First-principles data

With PET-OMat-S (machine-learned potential), we obtain for AlN (aluminum nitride) [Fm-3m] a polycrystalline P-wave velocity of 10.87 km/s, a shear sound speed (polycrystalline) of 6.811 km/s and an elastic Debye temperature θD of 1098 K. As measured, AlN (P63mc) has a longitudinal speed of sound of 10.92 km/s (single crystal, average of measured single-crystal elastic constants) and a Debye temperature of 950 K. As measured, AlN (wurtzite, P63mc) has a transverse speed of sound of 6333 m/s.
With DFT (r2SCAN), we obtain for Ti2NbCN2 [Amm2] (under biaxial strain of -1% in the (100) plane) an average volume per atom of 10.0 Å^3/atom.